When KSnH in P21/m is calculated with DFT-HSE06, the formation energy from the elements is -0.21 eV atom⁻¹.

When In6As5N in #157 (biaxial ε_∥ = -1%, (10-10) plane) is calculated with DFT-PBEsol, the E(ε) − E(0) is 1.699 meV atom⁻¹ and the average in-plane stress (tensile positive) is -1.102 GPa.

When Ga2CaTe4 in #111 is calculated with PET-OMat-S (machine-learned potential), the incompressibility is 24 GPa.

When Mg2SnTl2Te4 in #12 is calculated with DFT-r2SCAN, the mean Mg-site bond distance (CN = 4) is 2.815 Å.

We ran PBEsol0 on rock-salt CaTe in Fm-3m (-3.6% biaxial strain in the (001) plane) and found that its calculated E_g is 2.63 eV. When unstrained CaTe (Fm-3m) is measured, the optical gap is 4.1 eV.

When SnPb4Se2Te3 in #160 is calculated with DFT-PBEsol, the formation energy from the elements is -0.42 eV atom⁻¹.

We ran DFT-r2SCAN on InCu2BS4 in #82 (remark: without LO-TO splitting) and found that its highest optical phonon frequency at Γ is 583 cm-1.

We ran PET-MAD-S 1.6 (machine-learned potential) on AlZr2Sb3 in #115 and found that its arithmetic mean of the Voigt and Reuss shear moduli is 51.15 GPa, its aggregate Young's modulus Y (VRH) is 127.7 GPa, its stiffness matrix element C11 is 134.5 GPa, its stiffness matrix element C12 is 63.20 GPa, its stiffness matrix element C13 is 51.02 GPa and its stiffness matrix element C33 is 162.7 GPa.

When CsNa2ScP2O8 in P-3m1 is calculated with DFT-r2SCAN, the formation energy from the elements is -2.72 eV atom⁻¹.

When CuPd2 in #139 is calculated with DFT-PBEsol, the volume per atom is 13.5 Å³/atom.

When WNi6Zn in P4/mmm (+1% biaxial strain in the (001) plane) is calculated with DFT-r2SCAN, the volume per atom is 11.4 Å³/atom.

When Ga2Rh3Nb in #123 (cell parameters taken from VRh3Ga2) is calculated with mBEEF, the average DOS within approximately ±0.2 eV of the Fermi level is 0.284 states/eV per atom.